Simulation summary

BaLuCuS2Te [Cmcm]; PBEsol; E_f: -1.51 eV/atom
CrPd5Cu2 [I4/mmm], on the lattice of CrNi5Cu2; MACE-MPA-0 (machine-learned potential); bulk modulus B: 499 GPa
pyrite-type PtBi₂ [#205]; r²SCAN; calculated VBM–CBM gap: 0.00 eV [experiment: band gap 0 eV (a metal, no gap)]
CSi₅ [#155], +1% equibiaxial strain in (0001), other strain components zero; SevenNet-0 (machine-learned potential); total energy per atom referenced to zero strain: 2.363 meV per atom; average in-plane stress (tensile positive): 2.265 GPa
ZrAuSb [#62]; MS-PBEl; density of states N(E) averaged over approximately E_F ± 0.4 eV: 0.427 states/eV per atom
C₁₈H₁₂N₂O₂ [#5], under an applied pressure of 6 GPa; rev-vdW-DF2; calculated VBM–CBM gap: 2.59 eV
Ba₂Lu₂O₅ [#12]; r²SCAN; ρ: 7.261 g/cc; mean nearest-neighbor separation: 2.231 Å; length of lattice vector a: 12.27 Å; b lattice parameter: 4.374 Å; c-axis length: 6.432 Å; lattice angle β of the conventional cell: 111.0 degrees
Mg3Ni2PdGa3 [P-6], +1% uniaxial strain along [11-20]; PBEsol; density of states N(E) averaged over approximately E_F ± 0.2 eV: 0.446 states/eV per atom; longitudinal stress in uniaxial tension (+) or compression (−): 1.212 GPa
He [Fm-3m], at 4 GPa; HSE06+D3; calculated E_g (direct): 21.83 eV; Hill shear modulus: 7.70 GPa; Hill-averaged Young's modulus: 20.50 GPa; C11: 25.34 GPa; C12: 17.61 GPa; C44: 12.19 GPa
SnPt₂SSe₅ [#156], biaxially strained by +2% in the (0001) plane; TM; density of states N(E) averaged over approximately E_F ± 0.2 eV: 0.125 states/eV per atom
Cr₃In [#223]; PBEsol; density of states N(E) averaged over approximately E_F ± 0.2 eV: 0.851 states/eV per atom
RuO₄ [#15], biaxially strained by +1% in the (001) plane; HSE06+D3; calculated VBM–CBM gap: 3.90 eV
AuMgBi [#156]; HSE06 (remark: doubtful: it includes the strain energy of another functional's geometry); E_f: -0.17 eV/atom
Ti₂WSi₃C₆ [#156]; HSE06; density of states N(E) averaged over approximately E_F ± 0.4 eV: 0.154 states/eV per atom
moschelite (HgI) [#139], under an applied pressure of 0.5 GPa; LDA; atomic volume: 30.2 Å³/atom [experiment: HgI (I4/mmm) at ambient pressure: volume 35.39 Å³/atom (diffraction)]
Ga₇AlAs₂Sb₆ [#6]; M05-2X; calculated VBM–CBM gap: 2.65 eV